First-principles data

* rutile TiO2 (P42/mnm), -1.5% biaxial strain in the (100) plane: GGA-PBE volume 11 Å3/atom [experiment: unstrained TiO2 (P42/mnm): volume = 10.39 Å³/atom (diffraction)]
* Hg2HfSe4 (mercury hafnium selenide) (I-4, no. 82): RPBE volume 33 Å3/atom
* Na2MgSiO4 (C222_1, no. 20), lattice parameters set to Na2CdSiO4 values: HSE06@PBE calculated VBM–CBM gap 4.9 eV
* In4Al3P3As4 (R3m, no. 160), biaxially strained by -1% in the (0001) plane: GGA-PBEsol calculated VBM–CBM gap 0.4 eV
* ZrNbWC3 (zirconium niobium tungsten carbide) (P3m1, no. 156): GGA-PBEsol density of electronic states g(E) within roughly 0.2 eV on either side of the Fermi level 0.350 states/eV per atom
* ordered TaAs0.5P0.5 (Imm2, no. 44), -2.25% equibiaxial strain in (001), other strain components zero: GGA-PBE mean NN distance 2.521 Å, minimum first-shell distance around As 2.568 Å, first-shell As bond distance (max.) 2.588 Å
* HfTiV2O8 (hafnium titanium vanadium oxide) (Cm, no. 8), biaxially strained by +2.4% in the (010) plane: GGA-PBEsol first-shell Hf bond distance (max.) 2.174 Å, lattice strain perpendicular to the (010) planes -1.632 %
* MgCdZn2O4 (magnesium cadmium zinc oxide) (Amm2, no. 38), biaxially strained by -1.2% in the (001) plane: PBEsol+D3(BJ) harmonic average of the effective mass of holes over crystal directions 0.459 m0
* Mn3Ru3In2C2 (manganese ruthenium indium carbide) (P4mm, no. 99): GGA-PBE density of electronic states g(E) within roughly 0.2 eV on either side of the Fermi level 0.562 states/eV per atom, spin polarisation near the Fermi level -24.37 %, highest spin moment of any atom 2.989 μB
* InGa2N3 (indium gallium nitride) (I-4m2, no. 119): PBE+D3(BJ) volume 13 Å3/atom
* NaNdO2 (sodium neodymium oxide) (I4_1/amd, no. 141): GGA-PBE net spin moment 0.8 μB/atom
* RuIr4Co3 intermetallic (P2, no. 3), under +4.5% shear between [001] and [010]: GGA-PBEsol net spin moment 0.4 μB/atom
* Cd2Zn3S3Se2 (R3m, no. 160): MACE-MPA-0 (machine-learned potential) lowest zone-center optical phonon frequency (negative if imaginary) 30.26 cm⁻¹
* In4Cl3Br (P4/mmm), at 3 GPa: GGA-PBEsol volume 25 Å3/atom
* HgZn5Te6 (mercury zinc telluride) (Cm, no. 8), -3% equibiaxial strain in (100), other strain components zero: GGA-PBEsol harmonic average of the effective mass of holes over crystal directions 0.174 m0, strain energy 21.14 meV per atom, mean in-plane stress σ_∥ (positive = tensile) -4.051 GPa
* RuCoAl2 intermetallic (P4/mmm, no. 123), biaxially strained by -1.6% in the (001) plane: r²SCAN lattice strain perpendicular to the (001) planes 1.304 %
* NbSeTe (P3m1, no. 156), +2.25% equibiaxial strain in (0001), other strain components zero: optB86b-vdW (remark: doubtful) density of electronic states g(E) within roughly 0.4 eV on either side of the Fermi level 0.764 states/eV per atom
* Zr2Al3C4 (P63/mmc): r²SCAN volume 12 Å3/atom
* brannerite-type ZnV2O6, at 8 gigapascals: HSE06 calculated VBM–CBM gap 3.4 eV [experiment: ZnV2O6 (C2/m) at ambient pressure: band gap = 2.09 eV (powder, diffuse reflectance)]
* BaZrO2Se (P4/mmm, no. 123): GGA-PBE G_VRH 59.42 GPa, Young's modulus (Voigt–Reuss–Hill average) 148.3 GPa, C11 223.0 GPa, C12 107.2 GPa, C13 27.64 GPa
* NbTi3O8 (niobium titanium oxide) (C2/m, no. 12), biaxially strained by +2.4% in the (001) plane: GGA-PBE highest spin moment of any atom 0.210 μB, strain energy 11.02 meV per atom, mean in-plane stress σ_∥ (positive = tensile) 6.985 GPa
* CoNi3Si8 (P4/mmm), +1% biaxial strain in the (001) plane: GFN1-xTB (tight binding) volume 15 Å3/atom
* MgCd5S6 (magnesium cadmium sulfide) (P31m, no. 157), +3% [0001] uniaxial strain, lateral dimensions fixed: r²SCAN mean NN distance 2.529 Å, minimum first-shell distance around Mg 2.472 Å, first-shell Mg bond distance (max.) 2.488 Å
* CsCrP2Se7 (C2, no. 5), +1% uniaxial deformation along [100]: HSEsol net spin moment 0.3 μB/atom